Simulation summary

crystal	space group	system	method	remark	result	measured
Cu2SiTe4	I-42m	I substituting for Te, 5% I	r2SCAN+D3(BJ)+SOC	-	DOS within ~0.4 eV of E_F 0.559 states/eV per atom	-
Ti3Zr2Ge4	P21/c	-	SOGGA	-	DOS within ~0.4 eV of E_F 0.627 states/eV per atom	-
Co3Ru3Ta2	P4mm	-	TPSS	-	DOS within ~0.4 eV of E_F 1.094 states/eV per atom	-
Al3Zn4AgBa2	P-4m2	-	DFT (PBEsol)	-	DOS within ~0.4 eV of E_F 0.535 states/eV per atom	-
AlRu5Ti4	P4/mmm	-	HSE06 hybrid DFT	-	DOS within ~0.4 eV of E_F 0.193 states/eV per atom; G_H 127.7 GPa; VRH Young's modulus 325.5 GPa; second-order elastic constant C11 471.1 GPa; second-order elastic constant C12 128.8 GPa; second-order elastic constant C13 126.0 GPa	-
W2Nb2S7Te	P3m1	-	HSE06+D3(BJ)	doubtful: the cells may differ in a second way, such as a distortion that only some of them made, so their differences needn't come from the stated change	DOS within ~0.4 eV of E_F 0.313 states/eV per atom	-
Fe8Ti3Sc	R3m	Cr atom occupying a Fe lattice site (site 1 of 4), 1-in-24 replacement	MS-B86bl	doubtful	DOS within ~0.4 eV of E_F 0.761 states/eV per atom; spin polarisation near the Fermi level -10.86 %; net spin magnetic moment per cell 34.81 μ_B; max. atomic spin moment m_s 2.282 μ_B	-
CuPd3Y4	Pmm2	neutral Pd interstitial, 32-atom host supercell	r2SCAN meta-GGA	-	DOS within ~0.4 eV of E_F 0.636 states/eV per atom	-
Pd4Ag3Cu	C2/m	Hg substituting for Ag (next to 4 Ag and 8 Pd), 1 in 12	DFT (PBEsol)	-	DOS within ~0.4 eV of E_F 0.625 states/eV per atom	-
SnIn4Zn3Ba2	P-4m2	Sr atom occupying a Ba lattice site, dopant: Sr, 10%	DFT (PBEsol)	-	DOS within ~0.4 eV of E_F 0.394 states/eV per atom	-
Pd9Zr2Ca	P4/mmm	Mo atom occupying a Zr lattice site, 1-in-4 replacement	EV93	-	DOS within ~0.4 eV of E_F 0.352 states/eV per atom	-
Mo6WNb	P4/mmm	-	optPBE-vdW	-	DOS within ~0.4 eV of E_F 0.527 states/eV per atom	-
Nb3Ni2	I4/mmm	-	HSE06 hybrid DFT	-	DOS within ~0.4 eV of E_F 0.687 states/eV per atom	-
AlTiN2	I-42d	-	DFT-LDA	-	DOS within ~0.4 eV of E_F 0.524 states/eV per atom	-
Cu3Sc3SiGe2	P31m	Zn atom occupying a Cu lattice site, 1-in-9 replacement	DFT (PBEsol)	-	DOS within ~0.4 eV of E_F 0.274 states/eV per atom	-
MoTiZr2C4	R3m	neutral Mo-on-Ti antisite defect, 32-atom host supercell	DFT (PBEsol)	-	DOS within ~0.4 eV of E_F 0.275 states/eV per atom	-
Hf2TiMoN2	Amm2	B substituting for N (next to 4 Hf, 1 Mo and 1 Ti), 1 in 8	MS-PBEl	-	DOS within ~0.4 eV of E_F 0.512 states/eV per atom	-
Al2Cu4Y	I4/mmm	Ni atom occupying a Cu lattice site, 1-in-16 replacement	DFT (PBEsol)	-	DOS within ~0.4 eV of E_F 0.387 states/eV per atom	-
Zr4O	Pm-3m	neutral Zr monovacancy (14-fold site), 40-atom host supercell	SCAN+rVV10	-	DOS within ~0.4 eV of E_F 0.810 states/eV per atom	-
Sn3Ge7Si2	C2	neutral Ge monovacancy (site 3 of 6), 36-atom host supercell	HSE06 hybrid DFT	-	DOS within ~0.4 eV of E_F 0.142 states/eV per atom	-
GaCuTi4N2	P-6m2	neutral Ga-on-N antisite defect, 32-atom host supercell	r2SCAN meta-GGA	-	DOS within ~0.4 eV of E_F 0.555 states/eV per atom	-
Fe5Sb4	Imm2	-	r2SCAN meta-GGA	-	DOS within ~0.4 eV of E_F 0.656 states/eV per atom; spin polarisation near the Fermi level -36.53 %; max. atomic spin moment m_s 2.821 μ_B	-
Sc3Te4	Cmmm	-	DFT-LDA	-	DOS within ~0.4 eV of E_F 0.414 states/eV per atom	-
YSb4Te7	P-3m1	Sn atom occupying a Sb lattice site (3-fold site), 1-in-12 replacement	HSE06+D3(BJ)	-	DOS within ~0.4 eV of E_F 0.335 states/eV per atom	-
Ta2Te3	-	neutral Te monovacancy (site 3 of 3) in a sheet, 30-atom host supercell	r2SCAN+SOC	-	DOS within ~0.4 eV of E_F 0.373 states/eV per atom	-
LTO NiLa2O4	-	-	r2SCAN meta-GGA	-	DOS within ~0.4 eV of E_F 0.214 states/eV per atom; spin polarisation near the Fermi level -66.80 %; max. atomic spin moment m_s 1.516 μ_B	ordered moment 1.7 μB (for Ni, roughly, by neutron diffraction)
SnNb6Hf6Si3	R-3	-	BEEF-vdW	-	DOS within ~0.4 eV of E_F 0.989 states/eV per atom	-
VMnTlCl6	P312	-	DFT (PBEsol)	-	DOS within ~0.4 eV of E_F 0.461 states/eV per atom; spin polarisation near the Fermi level 100 %; max. atomic spin moment m_s 4.340 μ_B	-
PdZr2Ge2	P4/mbm	neutral interstitial B atom, 30-atom host supercell	BEEF-vdW	-	DOS within ~0.4 eV of E_F 0.422 states/eV per atom	-
Nb2TiC3	C2/m	-	r2SCAN meta-GGA	-	DOS within ~0.4 eV of E_F 0.325 states/eV per atom	-
Cu5Sc4Mg	P4/mmm	neutral Mg monovacancy, 40-atom host supercell	DFT (PBEsol)	-	DOS within ~0.4 eV of E_F 0.782 states/eV per atom	-
Mo2TaTi	P4mm	neutral Mo-on-Ti antisite defect, 32-atom host supercell	r2SCAN+D3(BJ)	-	DOS within ~0.4 eV of E_F 0.898 states/eV per atom	-